Crystal & Space group & Case & Method & Remark & Result & measured \\
\hline
monoclinic CdAl$_4$As$_4$S & No. 8 & - & Meep, on r2SCAN with the gap of HSE06 & - & WGP extinction ratio at λ = 193 nm 22.6 dB; wire grid polariser transmission at 193 nm 34 % & - \\
cubic Mn$_3$SnH & No. 221 & (2 2 1) slab & DFT-r2SCAN & - & surface energy per unit area 1.19 J m-2 & - \\
monoclinic Mg$_2$Ge$_3$O$_8$ & No. 12 & temperature: 300 & Boltzmann equation in r2SCAN & - & average lattice thermal conductivity at 300 K from the Boltzmann transport equation with r2SCAN 22.74 W/(m·K); lattice thermal conductivity along the least conductive direction at 300 K (r2SCAN) 19.3 W/(m·K); r2SCAN Boltzmann-transport lattice thermal conductivity anisotropy (highest/lowest direction) at 300 K 1.43; average phonon linewidth-to-frequency ratio at 300 K from the Boltzmann transport equation with r2SCAN 0.91 %; relative coherence contribution to the lattice thermal conductivity at 300 K (BTE, r2SCAN) 1.73 % & - \\
monoclinic Ge$_2$SiSe$_6$ & No. 15 & - & strained cells' stresses (r2SCAN+rVV10) & - & input longitudinal modulus for the AMSET calculation 43 GPa & - \\
triclinic K$_2$SnSe$_3$ & No. 2 & - & r2SCAN+rVV10 & - & magnetic moment 0.00 Bohr magnetons per atom & - \\
K2CdIn7 & P-4m2 & - & DFT-r2SCAN & - & ΔE$_f$ -0.23 eV per atom & - \\
CuFe2Nb3O12 & P-1 & - & r2SCAN+U & - & V/N 13.3 Å³/atom & - \\
tetragonal LiBO$_2$ & - & temperature: 300 & DFT-HSE06 & - & lattice part of the thermal conductivity parallel to c at 300 K (Boltzmann transport theory, HSE06 hybrid DFT) 38.25 W/(m·K) & - \\
rhombohedral Li$_4$TaNb$_3$O$_{12}$ & No. 146 & - & DFT-HSE06 & - & calculated E$_g$ (with SOC) 5.07 eV; crystal density 5.36 g/cm³; decomposition energy (negative if stable) 2 meV per atom & LiNb0.75Ta0.25O3 (alloy, R3c): band gap = 4.1 eV (diffuse reflectance) \\
tetragonal Y$_2$Ni$_4$AlSi$_3$ & No. 115 & (1 1 2) slab, nonmagnetic calculation & DFT-PBEsol & - & workfunction 4.15 eV & - \\
orthorhombic PbTi$_2$O$_6$ & No. 60 & - & G0W0 with spin-orbit coupling & - & calculated band gap E$_g$ 3.25 eV & - \\
tetragonal ordered Mg$_{0.2}$Zn$_{0.8}$S & No. 82 & temperature: 300, grain: 20 & DFT-r2SCAN & - & maximum directional lattice thermal conductivity at 300 K from the Boltzmann transport equation with r2SCAN 20.77 W/(m·K); κ$_L$ (avg., isotopically pure, 300 K, r2SCAN-BTE) 21.20 W/(m·K); four-phonon contribution to the total scattering rate of heat-carrying phonons at 300 K (BTE, r2SCAN) 11.6 %; r2SCAN BTE mean free path Λ$_{50}$ at 50% thermal conductivity accumulation at 300 K 315.6 nm; lattice thermal conductivity along the a axis at 300 K from the Boltzmann transport equation with r2SCAN 20.77 W/(m·K); phonon thermal conductivity along b at 300 K from r²SCAN Boltzmann transport calculations 20.77 W/(m·K) & - \\
cubic Zn$_3$BeTe$_4$ & No. 215 & - & r2SCAN's harmonic phonons & - & zero-point renormalization of the band gap at fixed lattice parameters (r2SCAN phonons) -54 meV; ΔE$_g$(300 K) at fixed lattice parameters with r2SCAN phonons -132 meV & - \\
tetragonal Ti$_3$Ni$_{13}$ & No. 123 & - & DFT-PBEsol & the magnetic order is undecided & maximum magnetic moment on an individual atom 0.53 μ_B; saturation magnetisation μ_0M_s 0.12 T; abs((N_↑ − N_↓)/(N_↑ + N_↓)) at E$_F$ 66 %; FM stabilisation energy against the most favourable competing order 0.0 meV per magnetic atom & - \\
monoclinic Ga$_5$As$_3$Se$_3$ & No. 8 & - & DD-r2SCANH with spin-orbit coupling & - & calculated band gap E$_g$ 1.64 eV & Ga2.5As1.5Se1.5 (alloy, sphalerite, F-43m): band gap = 1.6 eV (conductivity and Hall vs temperature) \\
monoclinic ErBO$_3$ & No. 15 & - & r2SCANh & - & V/N 10.5 Å³/atom & volume = 10.79 Å³/atom (293 K, diffraction) \\